{"compound": "rhombohedral Au5Ga", "space_group": "R32", "system": "+1% biaxial strain parallel to (11-20)", "method": "PBEsol", "cell volume per atom [Å³/atom]": 16.9}
{"compound": "pseudobrookite MgTi2O5", "system": "+3% biaxial strain parallel to (001)", "method": "GFN1-xTB (tight binding)", "cell volume per atom [Å³/atom]": 10.4, "observed": "unstrained MgTi2O5 (Cmcm): volume = 11.37 Å³/atom (diffraction)"}